Computed values

1. CN3Ti4 (space group R-3m, #166): DFT-LDA calculated band gap 0.00 eV
2. SSe3TaW (space group P3m1, #156), uniaxial [11-20] strain of -4.5%: r2SCAN meta-GGA electronic density of states near the Fermi level (within about 0.2 eV) 0.456 states/eV per atom
3. In2PAs (space group Cm), +1% uniaxial strain along [100]: GFN1-xTB (tight binding) E_strained − E_unstrained 0.490 meV/atom, uniaxial stress σ (positive in tension) 0.575 GPa
4. CdZnS2 (space group P-4m2), -4.5% uniaxial strain along [100]: Stillinger-Weber (force field) E_strained − E_unstrained 14.14 meV/atom, uniaxial stress σ (positive in tension) -4.136 GPa
5. TaVWC2 (space group R3m): DFT-LDA (remark: doubtful: it includes the strain energy of another functional's geometry) ΔEf -0.45 eV per atom
6. La2ScTiO6 (space group P4/mmm): PET-OMat-S (machine-learned potential) average volume per atom 13.0 A^3/atom
7. Cl2Ni, 2D sheet, cell parameters taken from ZnCl2: DFT (PBEsol) maximum spin magnetic moment on a single atom 1.457 μ_B
8. C2HfSi (space group R3m, #160): DFT (PBE) (remark: doubtful) harmonic average of the effective mass of holes over crystal directions 1.349 m_0
9. SC16 GaAs (space group Pa-3): DFT (PBEsol) average volume per atom 20.8 A^3/atom [experimental value: GaAs (F-43m): volume 22.59 Å³/atom (diffraction)]
10. BaSrNb2O6 (space group Fm-3m), +1.5% biaxial strain in the (001) plane: CHGNet 0.3.0 (machine-learned potential) E_strained − E_unstrained 5.092 meV/atom, average in-plane stress (σxx + σyy)/2 (tensile > 0) 4.154 GPa
11. AgBiCl6Rb2 (space group P4/mmm, #123): DFT (PBE) ΔEf -1.29 eV per atom
12. CuMnZn2 (space group P4/mmm, #123): DFT (PBE) calculated band gap 0.00 eV
13. PtS2 (space group P63/mmc, #194): r2SCAN+D3(BJ) ΔEf 0.10 eV per atom [experimental value: PtS2 (P-3m1): formation enthalpy -26.64 kcal/mol (298 K)]
14. CdZnW2O8 (space group P2): DFT (PBE) (remark: doubtful) harmonic average of the effective mass of holes over crystal directions 1.232 m_0
15. Cl4Zr (space group P2/c, #13): HSE06 hybrid DFT calculated smallest direct gap 4.889 eV
16. chalcopyrite AgGaS2 (space group I-42d): DFT (PBEsol) compression modulus 73 GPa [experimental value: bulk modulus 60 GPa (give or take 8, by high-pressure x-ray diffraction)]